At the DFT-r2SCAN level, P substituting for Se (site 2 of 3) in TiMoSe3Te in P3m1 (1 in 12) shows a N(E) within ~0.4 eV of EF of 0.399 states/eV per atom. According to DFT-PBEsol, a neutral Cr antisite on the Si site in Cr5 Mn1 Si2 in P4̄m2 (supercell size: 32 atoms) has a N(E) within ~0.4 eV of EF of 0.833 states/eV per atom. According to DFT-PBEsol, Pt2InGa3 in Pn-3m (remark: doubtful) has a N(E) within ~0.4 eV of EF of 0.356 states/eV per atom. At the DFT-HSE06 level, Ga4 Mn1 in R3̄m shows a N(E) within ~0.4 eV of EF of 0.197 states/eV per atom and a maximum local spin moment of 2.626 Bohr magnetons. In experiments on Ga4 Mn1 (Im-3m), the ordered moment is 0.8 μB (for Mn, at 1.5 K, by neutron powder diffraction, on a polycrystal). According to r²SCAN+rVV10, Mn2 O8 V3 in C2/m has a N(E) within ~0.4 eV of EF of 0.297 states/eV per atom, a spin polarization P close to the Fermi level of 98.19 % and a maximum local spin moment of 4.232 Bohr magnetons. At the vdW-DF-C09 level, a neutral missing Pt atom (site 3 of 4) in Pt4 S1 Se9 V1 in P3m1 (supercell size: 45 atoms) shows a N(E) within ~0.4 eV of EF of 0.457 states/eV per atom, a spin polarization P close to the Fermi level of 34.14 %, a net magnetic moment of the simulation cell (spin only) of 3.733 Bohr magnetons and a maximum local spin moment of 1.597 Bohr magnetons. According to DFT (LDA), a Ta substitutional on Hf (next to 2 Se and 4 Te) in ordered HfS₀.₂₅SeTe₀.₇₅ in P1 (1 out of 8) has a N(E) within ~0.4 eV of EF of 0.279 states/eV per atom. At the r²SCAN+SOC level, an Y substitutional on Ca (next to 4 Ca and 12 Pd) in ordered Ba₀.₂₅Ca₀.₇₅Pd₂ in P3m1 (1 out of 9) shows a N(E) within ~0.4 eV of EF of 0.366 states/eV per atom. According to vdW-DF3-opt2, V2W5C2N5 in P3m1 has a N(E) within ~0.4 eV of EF of 0.333 states/eV per atom. According to DFT-PBEsol, ordered Hf₁.₅Zr₀.₅Se₃ in R3̄ has a N(E) within ~0.4 eV of EF of 0.449 states/eV per atom and an alloy formation enthalpy from the R3̄ parent compounds Hf₂Se₃ and Zr₂Se₃ of 1.981 meV/atom. According to rVV10, Mo1 Se4 Ta2 Te2 in P3m1 has a N(E) within ~0.4 eV of EF of 0.632 states/eV per atom. According to DFT-r2SCAN, a neutral missing Sc atom (site 3 of 4) in N5 Sc8 in R3̄m (supercell size: 52 atoms) has a N(E) within ~0.4 eV of EF of 0.417 states/eV per atom. At the DFT-r2SCAN level, Ca2 Ge4 Ir3 Pd1 in P4̄m2 shows a N(E) within ~0.4 eV of EF of 0.503 states/eV per atom. At the DFT-r2SCAN level, a Zr substitutional on Sc (14-fold site) in Cu2 Ga1 Pt1 Sc4 in R3̄m (1 out of 16) shows a N(E) within ~0.4 eV of EF of 0.627 states/eV per atom. According to r²SCAN+SOC, a Hf substitutional on Y in Ir1 Si1 Y1 in Pnma (12.5% Hf substitution) has a N(E) within ~0.4 eV of EF of 0.368 states/eV per atom. According to DFT-PBEsol, a neutral Ga interstitial in Y6GaBi2 in P-62m (27-atom cell) has a N(E) within ~0.4 eV of EF of 1.048 states/eV per atom. According to DFT (LDA), Ga1 La3 O1 in R3̄m has a N(E) within ~0.4 eV of EF of 0.615 states/eV per atom. According to DFT-r2SCAN, a neutral Zn-on-Pd antisite (site 2 of 4) in Ta2Pd9Zn in P4/mmm (24-atom cell) has a N(E) within ~0.4 eV of EF of 0.526 states/eV per atom. According to HSE12s, Ga substituting for In in Ba4ZnIn2 in I4/mmm (1 in 8) has a N(E) within ~0.4 eV of EF of 0.845 states/eV per atom. According to r²SCAN+rVV10, a neutral Ni-on-Mn antisite in MnNi6Zn in P4/mmm (32-atom cell) has a N(E) within ~0.4 eV of EF of 0.769 states/eV per atom, a spin polarization P close to the Fermi level of -51.60 %, a net magnetic moment of the simulation cell (spin only) of 24.64 Bohr magnetons and a maximum local spin moment of 3.556 Bohr magnetons. At the DFT-PBEsol level, Ta substituting for W (site 1 of 2) in W4MoN5 in P-6m2 (1 in 16) shows a N(E) within ~0.4 eV of EF of 0.511 states/eV per atom. According to DFT-r2SCAN, a Zn substitutional on Cu in Cu4 In1 Pd1 in F4̄3m (1 out of 16) has a N(E) within ~0.4 eV of EF of 0.337 states/eV per atom. At the DFT-PBEsol level, a Sn substitutional on Si in ordered AgGe₀.₅Si₀.₅Te₂ in Fmm2 (16.7% Sn substitution) shows a N(E) within ~0.4 eV of EF of 0.174 states/eV per atom. According to TM, a neutral missing O atom (site 4 of 6) in O6 Sc3 Zr1 in P2₁/m (supercell size: 40 atoms) has a N(E) within ~0.4 eV of EF of 0.117 states/eV per atom.